[HSE06] In4Te3 in R-3m: E_f = -0.3 eV/atom [experimental value: In4Te3 (Pnnm): formation enthalpy -235.5 kJ/mol (powder, 298.15 K, bomb calorimetry of the reaction with Te to InTe)]